First-principles data

* LiVO(AsO4) [Pnma]: r2SCAN+U theoretical bandgap 1.85 eV
* Cd2Sn2SbP3 [C2]: DFT-r2SCAN shear modulus μ 28 GPa, elastic modulus 72 GPa
* Y2Ga3Al3(BO3)8 [P1]: DFT-r2SCAN shear modulus μ 79 GPa, elastic modulus 210 GPa
* Ca4Zr3V8TcO32 [Fmm2]: DFT-r2SCAN (remark: the magnetic order is undecided) largest site-resolved magnetic moment 1.71 μ_B, Js 0.06 T, lowest energy among non-FM spin configurations, referenced to FM 0.0 meV per magnetic atom
* Hf2Al [I4/mcm], (111) surface: DFT-PBEsol vacuum work function 4.02 eV
* Gd2NCl2 [P-3m1]: DFT-HSE06 theoretical bandgap 0.00 eV
* Y2Bi2O7 [P21], (001) surface: DFT-r2SCAN surface energy σ 0.73 J m-2
* ScCl3 [R-3]: rev-vdW-DF2 enthalpy of formation -2.32 eV atom⁻¹; vs expt.: formation enthalpy -918.8 kJ/mol (rhombohedral, 298 K)
* RbKCO3 [C2/c], (112) surface: DFT-r2SCAN surface energy σ 0.34 J m-2
* K3SbTe3 [P213]: r2SCAN+rVV10 volume 39.2 Å³ per atom; vs expt.: volume 40.09 Å³/atom (diffraction)
* Cd2Si2As3P [C2]: r2SCAN+rVV10 ρ_calc 4.85 g/cm³, energy relative to competing phases 3 meV per atom, atomisation energy per atom 3.34 eV atom⁻¹
* InGa31O48 [R3]: B3LYP theoretical bandgap 4.51 eV
* SrSc2Pt3 [Pnma]: DFT-r2SCAN bulk modulus 96 GPa
* Ba7CrNb4V4O24 [C2]: DFT-HSE06 net magnetization 0.00 μB/atom
* Fe5Ge2 [R-3m]: DFT-r2SCAN shear modulus μ 60 GPa, elastic modulus 158 GPa
* La2Mo3O12 [C2/c]: PBEsol, at the ground state's structure estimated EC − E_5d(Ce³⁺) 0.16 eV
* Hf5BN4 [I4/m], dilute Si solute: DFT-r2SCAN enthalpy of dissolution per Si atom 1.99 eV, heat of solution of silicon at its solubility limit 3.60 eV, relaxation volume of the Si solute 13.7 Å³
* TaMo3 [Fm-3m]: DFT-r2SCAN net magnetization 0.00 μB/atom
* 2H delafossite AuAlO2: r2SCAN, without spin-orbit coupling, over all directions average electron effective mass 0.59 m_e
* Ti5VC3 [C2/m]: DFT-r2SCAN (remark: with most of the surface rearranged) elongation of the Wulff shape 1.13, flatness of the equilibrium crystal shape 1.03, proportion of the equilibrium particle surface occupied by the dominant facet type 25.2 %, Wulff-averaged surface energy 2.61 J m-2, ΔEf (5 nm particle) -0.434 eV atom⁻¹, Wulff shape sphericity Ψ 0.95
* Gd3AlO6 [Cmc21]: DFT-r2SCAN (remark: the magnetic order is undecided) largest site-resolved magnetic moment 6.86 μ_B, Js 0.60 T, lowest energy among non-FM spin configurations, referenced to FM -3 meV per magnetic atom
* NbNi2 [Fd-3m]: DFT-r2SCAN enthalpy of formation -0.20 eV atom⁻¹
* Sc2MoO6 [P42/mnm]: DFT-r2SCAN volume 11.7 Å³ per atom
* Sn2O3 [R-3]: r2SCAN+rVV10 exfoliation energy 15.3 meV Å⁻²
* Zn2BeO3 [Imm2]: r2SCAN+rVV10 (remark: or more) minimum energy separation to the next conduction band for states near the CBM 5.00 eV, energy separation to the next conduction band at the CBM 5.00 eV
* MnCo5Al4 [P4/mmm], (110) surface: DFT-r2SCAN vacuum work function 4.92 eV
* PbZr15O32 [P1]: r2SCAN0 enthalpy of formation -3.63 eV atom⁻¹
* SrCo2Nb2O8 [I41/acd]: r2SCAN+U theoretical bandgap 3.37 eV
* Cd2Ge2AsP3 [C2], (10-1) surface: DFT-r2SCAN surface energy σ 0.77 J m-2
* CsEr6CI12 [R-3]: DFT-r2SCAN ρ_calc 6.00 g/cm³, energy relative to competing phases 6 meV per atom
* Bi2InO4F [P4/mmm]: DFT-r2SCAN volume 14.8 Å³ per atom
* Co2FeGa [Fm-3m], (331) surface: DFT-r2SCAN vacuum work function 4.39 eV